Computed values

| Crystal | Symmetry | System | Theory | Remark | Result | measured |
|---|---|---|---|---|---|---|
| rhombohedral MnH12TeO9 | #146 | external pressure of 3 GPa | r²SCAN | - | maximum spin magnetic moment on a single atom 4.587 μB | - |
| hexagonal manganese telluride | #194 | - | r²SCAN | - | maximum spin magnetic moment on a single atom 4.134 μB | ordered moment = 5 μB (NiAs type, for Mn) |
| UFeSe3 | Cmcm | - | GGA-PBEsol | - | maximum spin magnetic moment on a single atom 1.840 μB | - |
| monoclinic nickel gallium sulfide | #12 | (001)-plane biaxial strain: -3% | r2SCAN+D3(BJ) | - | maximum spin magnetic moment on a single atom 1.309 μB | - |
| MnBAsO | Pmc21 | at 3 GPa | rMS-RPBEl | - | maximum spin magnetic moment on a single atom 3.619 μB | - |
| orthorhombic Sr2Cr2O5 | #47 | same cell size and shape as Sr2Ti2O5 | GGA-PBEsol | doubtful | maximum spin magnetic moment on a single atom 2.548 μB | - |
| NiCo2TiO6 | R3 | - | optB88-vdW | - | maximum spin magnetic moment on a single atom 1.373 μB | - |
| rhombohedral Mn3WO6 | #148 | -0.5% uniaxial strain parallel to [11-20] | rSCAN | not the ground state | maximum spin magnetic moment on a single atom 4.482 μB | unstrained Mn3WO6 (Ni3TeO6-type, R3): ordered moment = 4.4 μB (for Mn, 5 K, neutron powder diffraction) |
| La4MnPdN4 | Cmmm | - | HSE03 | - | maximum spin magnetic moment on a single atom 3.857 μB | - |
| rhombohedral LiFeSn2O6 | #146 | spin-parallel state | PBEsol+U | - | maximum spin magnetic moment on a single atom 4.354 μB | - |
| trigonal Cr3NbHf2N6 | #156 | external pressure of 5 GPa | HSEsol | - | maximum spin magnetic moment on a single atom 2.668 μB | - |
| triclinic C10H2CuF12O4 | #2 | - | DD-r2SCANH | - | maximum spin magnetic moment on a single atom 0.815 μB | - |
| A15 vanadium-gallium | - | AFM stacking of FM (111) layers | GGA-PBEsol | doubtful | maximum spin magnetic moment on a single atom 0.000 μB | - |
| rhombohedral NaLi2MoF6 | #148 | - | BLYP | doubtful: differences from other cells or methods may come from unequal k-meshes, smearings or other settings | maximum spin magnetic moment on a single atom 1.699 μB | - |
| monoclinic CaCoS2O8 | #12 | +1% uniaxial strain parallel to [100] | r²SCAN | - | maximum spin magnetic moment on a single atom 2.731 μB; strain energy 0.105 meV atom⁻¹; longitudinal stress in uniaxial tension (+) or compression (−) 0.726 GPa | - |
| double perovskite LiLa2OsO6 | - | - | PBEsol+SOC | - | maximum spin magnetic moment on a single atom 1.724 μB; largest single-atom μ_orb (magnitude) 0.109 μB | ordered moment = 1.81 μB (powder, for Os, 3.5 K, neutron diffraction) |